Simulation summary

Pb6SnS3Se4 (Cm, #8) by MACE-MPA-0 (machine-learned potential) → E_f -0.5 eV atom⁻¹
In6GaAs6Sb (R3m) by AM05 (remark: doubtful: it includes the strain energy of another functional's geometry) → E_f -0.2 eV atom⁻¹
La2AlO2 (I4/mmm, #139) by MACE-MPA-0 (machine-learned potential) → E_f -2.4 eV atom⁻¹
NiPtGe4 (P21212) by MACE-MPA-0 (machine-learned potential) → E_f -0.3 eV atom⁻¹
Cd5HgSe3Te3 (P3m1, #156) by SevenNet-l3i5 (machine-learned potential) → E_f -0.5 eV atom⁻¹
LaMnO3 (Pm-3m, #221) by PBEsol → E_f -2.7 eV atom⁻¹ [experimental value: LaMnO3 (Pnma): formation enthalpy = -2.954 eV/atom (298.15 K, experimental standard enthalpy)]
NpSbTe (P4/nmm, #129) by r2SCAN → E_f -1.1 eV atom⁻¹
FePt12In3 (P4/mmm, #123) by MACE-MPA-0 (machine-learned potential) → E_f -0.3 eV atom⁻¹
Mg2Ni3As (R-3m, #166) by PET-OMat-S (machine-learned potential) → E_f -0.4 eV atom⁻¹
Ca8Ni3Pb (Pm) by r2SCAN → E_f -0.1 eV atom⁻¹
Ni3Cu7 (C2/m) by vdW-DF2 (remark: doubtful: it includes the strain energy of another functional's geometry) → E_f 0.1 eV atom⁻¹
Pt2Ni3In4 (P3m1) by r2SCAN → E_f -0.3 eV atom⁻¹
RbAlHf2O6 (P4/mmm, #123) by PBEsol → E_f -3.0 eV atom⁻¹
CrPd3As2 (Ibam, #72) by PET-OMat-S (machine-learned potential) → E_f -0.2 eV atom⁻¹
CsNaInBi (R3m, #160) by PET-OMAD-S (machine-learned potential) → E_f -0.2 eV atom⁻¹
BaPtGe (P213, #198) by PBEsol → E_f -0.9 eV atom⁻¹